| Formula | Symmetry | Method | Remark | Result | expt. |
|---|---|---|---|---|---|
| V2SSe3 | P-3m1 | PBE+D3(BJ) | - | crystallographic density D_x 5.537 g/cc; mean nearest-neighbor separation 2.431 Å; unit cell dimension a 3.251 Å; unit-cell parameter c 24.30 Å; ⟨d⟩ from the V site to its 6 NNs 2.444 Å | - |
| carbon dioxide (CO2) | P6_222 | PET-MAD-S 1.6+D3(BJ) (machine-learned potential) | without LO-TO splitting | highest optical phonon frequency at Γ 1299 cm⁻¹ | CO2 (alpha-CO2 (cubic), Pa-3): highest zone-centre phonon 2344 cm⁻¹ (film, 65 K, infrared transmission spectroscopy) |